AgRh2 (P-3m1, No. 164), lattice fixed to that of Rh2Pd | PBEsol | density of states N(E) averaged over approximately EF ± 0.2 eV 1.112 states/eV per atom | mean Fermi velocity ⟨vF⟩ 3.880 10⁵ m/s
InAuSTe (R3m, No. 160) | rSCAN | calculated energy gap 0.0 eV
ordered Cd0.875Hg0.125S0.875Se0.125 (R3m, No. 160) | Stillinger-Weber (force field) (remark: without LO-TO splitting) | highest optical phonon frequency at Γ 380 1/cm
Sc4AsSe3 (I4/mmm, No. 139) | LDA (remark: doubtful: it includes the strain energy of another functional's geometry) | formation energy per atom -1.7 eV atom⁻¹
Na2Rb2TeSe (Imma) | MACE-MPA-0 (machine-learned potential) | K0 14 GPa
CoNi12Au3 (P4/mmm), on the lattice of CoNi12Cu3 | PET-OMat-S (machine-learned potential) | K0 301 GPa
In4N3P (Cm, No. 8) | MS0 | calculated energy gap 0.0 eV
Cd4PbS5 (I4/mmm, No. 139), lattice fixed to that of PbCd4Se5 | r2SCAN | density of states N(E) averaged over approximately EF ± 0.2 eV 0.043 states/eV per atom
Ga3BP2Sb2 (Cm, No. 8), shear strain of +3% between the [100] and [010] directions | PBEsol | density of states N(E) averaged over approximately EF ± 0.2 eV 0.075 states/eV per atom | energy relative to the unstrained structure 2.613 meV per atom | σ_shear 1.262 GPa
Ni6Fe6CoMn3 (I4mm, No. 107), uniaxial strain ε = -1.5% along [001] | PBEsol | density of states N(E) averaged over approximately EF ± 0.4 eV 1.288 states/eV per atom | spin polarization near the Fermi level 7.74 % | largest atomic spin magnetic moment 2.878 μ_B | energy relative to the unstrained structure 1.681 meV per atom | tension-positive uniaxial stress -2.881 GPa
fcc Ni, (110) plane strained biaxially by +0.5% | ADP (force field) | volume 11 Å³ per atom; vs experimental value: unstrained Ni (Fm-3m): volume 10.94 Å³/atom (diffraction)
Rh3Li2NaS6 (R-3, No. 148), uniaxial strain ε = -0.8% along [0001] | mTASK | CBM effective mass 0.67 m_e